Relaxed structures from a DFT study of Ti on Si's site in Si3N4 (P63/m)

They can include metastable forms and reference structures, such as a clean host or a free molecule. Learned potentials proposed many of the starting structures, and made any amorphous part.

A periodic cell (N48Si35Ti, charge -2), relaxed in DD-RSH-CAM:
84
Lattice="3.8028 -6.5866 5.8122 -7.6055 0 5.8122 -3.8028 -6.5866 -5.8122" pbc="T T T"
N -2.796 -8.745 -2.172
N -6.267 -6.408 -2.177
N -2.381 -4.593 -2.152
Si -3.984 -3.933 -2.064
N -1.091 -11.034 -1.034
Si -3.59 -9.283 -0.719
N -5.167 -8.543 -0.718
N -9.008 -6.808 -0.738
N -1.446 -6.772 -0.731
Si -6.222 -5.444 -0.747
Si -1.568 -5.054 -0.716
N -1.381 -1.995 -0.725
N -4.794 -4.462 -0.63
Ti -0.523 -10.52 0.734
N -7.597 -8.775 0.705
N -2.751 -8.789 0.732
N 0.01 -8.602 0.739
Si -6.009 -8.095 0.729
Si -8.983 -7.731 0.729
Si -1.375 -7.694 0.739
N -6.211 -6.379 0.738
Si -2.227 -1.571 0.734
N -2.392 -4.604 0.753
Si -4 -3.95 0.777
N -3.818 -2.241 0.753
Si -2.41 -11.98 2.117
Si -5.394 -11.669 2.175
N -3.836 -10.983 2.172
Si -3.588 -9.285 2.183
N -5.163 -8.537 2.179
N -8.999 -6.802 2.196
N -1.461 -6.777 2.211
Si -6.233 -5.434 2.191
Si 1.416 -5.427 2.209
Si -9.205 -5.065 2.16
Si -1.565 -5.059 2.206
N -7.594 -4.39 2.211
N -4.809 -4.446 2.209
N 0.023 -4.388 2.194
Si -7.41 -2.678 2.189
Si 0.214 -2.674 2.191
N -1.381 -2 2.192
N -1.079 -11.062 2.497
Si -7.783 -10.498 3.536
N -6.203 -11.205 3.615
N -7.589 -8.772 3.602
N -2.798 -8.761 3.64
Si -6.005 -8.1 3.641
Si 1.574 -8.095 3.636
Si -1.383 -7.758 3.642
Si -8.981 -7.746 3.642
N -6.194 -6.376 3.65
N 1.351 -6.399 3.633
N -2.422 -4.617 3.644
Si -3.999 -3.917 3.631
N -6.586 -2.178 3.638
N -3.8 -2.213 3.622
Si -2.219 -1.508 3.639
Si -5.173 -1.164 3.633
N -0.005 -8.795 3.691
Si -5.397 -11.656 5.109
N -3.789 -10.98 5.072
Si -3.601 -9.272 5.09
N -5.169 -8.538 5.092
N -1.43 -6.812 5.099
Si -6.201 -5.42 5.1
Si -1.594 -5.084 5.092
N -7.581 -4.385 5.11
N -4.809 -4.396 5.062
N -0.038 -4.395 5.081
Si -7.395 -2.669 5.091
Si 1.393 -5.389 5.152
N -6.174 -11.257 6.539
N -2.793 -8.776 6.547
Si -6.02 -8.071 6.548
Si -1.382 -7.768 6.544
N 1.372 -6.465 6.54
N -6.118 -6.334 6.545
N -2.434 -4.632 6.531
Si -3.999 -3.904 6.499
N -6.592 -2.162 6.546
N -4.804 -4.39 7.913
N -5.173 -8.539 8
N -1.424 -6.812 7.987
